Calculated properties

| compound | space group | case | theory | remark | highest zone-center phonon frequency [cm⁻¹] | measured |
|---|---|---|---|---|---|---|
| hcp rhenium | P63/mmc, No. 194 | - | SevenNet-l3i5 (machine-learned potential) | without LO-TO splitting | 197 | - |
| PbF2 | Fm-3m | at 5 GPa | GGA-PBEsol | without LO-TO splitting | 275 | PbF2 (Fm-3m) at ambient pressure: highest zone-centre phonon = 257 cm⁻¹ (300 K, Raman scattering) |
| Nowotny–Juza lithium zinc phosphide | - | ε_[111] = -1.5%, uniaxial | GGA-PBEsol | without LO-TO splitting | 396 | unstrained LiZnP (F-43m): highest zone-centre phonon = 363 cm⁻¹ (Raman scattering) |
| delta′-niobium nitride | P63/mmc, No. 194 | - | PET-MAD-S 1.6 (machine-learned potential) | without LO-TO splitting | 663 | - |
| AuAg2Sn | P-6m2, No. 187 | - | GGA-PBEsol | without LO-TO splitting | 160 | - |
| rutile-type iridium oxide | - | 6 GPa | GGA-PBEsol | without LO-TO splitting | 787 | IrO2 (rutile, P42/mnm) at ambient pressure: highest zone-centre phonon = 752 cm⁻¹ (Raman scattering) |
| VNbCO | P3m1, No. 156 | - | PET-MAD-S 1.6 (machine-learned potential) | without LO-TO splitting | 634 | - |
| Ti2Cd | I4/mmm, No. 139 | (001) in-plane biaxial strain of -0.8% | r²SCAN | without LO-TO splitting | 283 | - |
| antifluorite Mg2Sn | Fm-3m | at 0.5 GPa | GGA-PBEsol | without LO-TO splitting | 220 | Mg2Sn (antifluorite, Fm-3m) at ambient pressure: highest zone-centre phonon = 221 cm⁻¹ (ceramic, 300 K, Raman spectroscopy) |
| cobalt(II) telluride | P63/mmc, No. 194 | - | GGA-PBE | without LO-TO splitting | 206 | - |
| zinc selenide | - | - | PET-OMAD-S (machine-learned potential) | without LO-TO splitting | 208 | highest zone-centre phonon = 205 cm⁻¹ (zinc blende, powder, 300 K, Raman scattering) |
| NaIn | Fd-3m, No. 227 | - | r²SCAN | without LO-TO splitting | 176 | - |
| Sc2AlN3 | P-3m1, No. 164 | (10-10) in-plane biaxial strain of +1% | GGA-PBEsol | without LO-TO splitting | 688 | - |
| epsilon-iron monosilicide | - | 3 GPa | GGA-PBEsol | without LO-TO splitting | 490 | FeSi (cubic B20, P213) at ambient pressure: highest zone-centre phonon = 454 cm⁻¹ (single crystal, 4 K, far-infrared reflectivity) |
| cubic strontium fluoride | - | 3 GPa | GGA-PBE | without LO-TO splitting | 296 | SrF2 (fluorite, Fm-3m) at ambient pressure: highest zone-centre phonon = 383 cm⁻¹ (300 K) |
| CrB-type niobium monoboride | - | ε_[010] = -0.5%, uniaxial | GGA-PBEsol | without LO-TO splitting | 618 | - |
| ordered Ta0.5Nb0.5ZrN2 | P-6m2, No. 187 | - | PET-MAD-S 1.6 (machine-learned potential) | without LO-TO splitting | 689 | - |
| NiBiSe | P213, No. 198 | - | PET-OMAD-S (machine-learned potential) | without LO-TO splitting | 202 | - |
| half-Heusler MgCuSb | - | - | PET-OMAD-S (machine-learned potential) | without LO-TO splitting | 218 | - |
| wurtzite BP | P63mc | - | GGA-PBEsol | without LO-TO splitting | 808 | BP (zinc blende, F-43m): highest zone-centre phonon = 794 cm⁻¹ (300 K, Raman scattering) |
| MoZrTiN3 | I4mm, No. 107 | - | GGA-PBEsol | without LO-TO splitting | 616 | - |
| C15 ZrV2 | - | - | GGA-PBEsol | without LO-TO splitting | 259 | - |
| zinc-blende AlAs | F-43m | +1.5% biaxial strain in the (110) plane | GGA-PBE | without LO-TO splitting | 340 | unstrained AlAs (zinc blende, F-43m): highest zone-centre phonon = 363 cm⁻¹ (Raman) |
| sodium lanthanum sulfide | R-3m, No. 166 | - | PET-OMAD-S (machine-learned potential) | without LO-TO splitting | 246 | - |